DFT results

crystal; symmetry; case; theory; remark; highest zone-center phonon [cm-1]; expt.
fluorite-type CoSi2; -; biaxial ε_∥ = -1%, (001) plane; PET-OMat-S (machine-learned potential); without LO-TO splitting; 346; -
Ga2Al2SbAs3; R3m; -; GFN1-xTB (tight binding); without LO-TO splitting; 339; -
chalcopyrite CdSiAs2; I-42d; +4.5% biaxial strain in the (001) plane, other dimensions held; PET-OMat-S+D3(BJ) (machine-learned potential); without LO-TO splitting; 349; -
B6Al2P7As; P3m1; -; PET-OMAD-S (machine-learned potential); without LO-TO splitting; 745; -
Mn3CoNi8; P4/mmm; -; MEAM (force field); without LO-TO splitting; 316; -
rutile TiO2; P42/mnm; uniaxially strained by +2% along [001]; MACE-MPA-0 (machine-learned potential); without LO-TO splitting; 761; unstrained TiO2 (P42/mnm): highest zone-centre phonon 828 cm⁻¹ (300 K, polarised Raman)
PbAsO3; Fm-3m; P = 2 GPa; MACE-MPA-0 (machine-learned potential); without LO-TO splitting; 506; -
ZrNbN2; P-6m2; uniaxially strained by +4.5% along [11-20]; PET-OMat-S (machine-learned potential); without LO-TO splitting; 628; -
BeY2As2Te; P-6m2; -; SevenNet-l3i5 (machine-learned potential); without LO-TO splitting; 989; -
PdMn; P4/mmm; on the lattice of NiMn; GGA-PBE; without LO-TO splitting; 296; -
HfVN2; P4/mmm; -; GGA-PBEsol; without LO-TO splitting; 577; -
antifluorite Mg2Sn; -; P = 3 GPa; CHGNet 0.3.0 (machine-learned potential); without LO-TO splitting; 211; Mg2Sn (antifluorite, Fm-3m) at ambient pressure: highest zone-centre phonon 221 cm⁻¹ (ceramic, 300 K, Raman spectroscopy)
In4GaSbAs4; I4mm; -; SevenNet-l3i5 (machine-learned potential); without LO-TO splitting; 187; -
Hf2ZrTiN4; P2/m; -; PET-OMat-S (machine-learned potential); without LO-TO splitting; 562; -
KLaHf2O6; P4/mmm; -; GGA-PBEsol; without LO-TO splitting; 785; -
2H delafossite AgInO2; -; biaxial ε_∥ = -2%, (0001) plane; GGA-PBE; without LO-TO splitting; 613; unstrained AgInO2 (3-layer polytype, R-3m): highest zone-centre phonon 614 cm⁻¹ (powder, Raman)
PdMg3; Pm-3m; -; GGA-PBEsol; without LO-TO splitting; 325; -
Ti6NiZn; Pm-3; -; PET-OMat-S (machine-learned potential); without LO-TO splitting; 292; -
Zn2SnS3; P-3m1; -; PET-OMat-S (machine-learned potential); without LO-TO splitting; 258; -
NaH2Sb3O9; P-1; -; SevenNet-l3i5 (machine-learned potential); without LO-TO splitting; 3077; -
rocksalt AgCl; Fm-3m; uniaxially strained by -1.6% along [001]; GGA-PBE; without LO-TO splitting; 113; unstrained AgCl (Fm-3m): highest zone-centre phonon 119 cm⁻¹ (25 K, far-infrared reflection)
HgZnSeTe; P3m1; -; r²SCAN; without LO-TO splitting; 174; -
FeSe; -; two-dimensional (2D) nanosheet, -1% in-plane biaxial strain; GGA-PBEsol; "doubtful; without LO-TO splitting"; 355; -
Zn2SSe; Pmn21; -; PET-MAD-S 1.6 (machine-learned potential); without LO-TO splitting; 312; -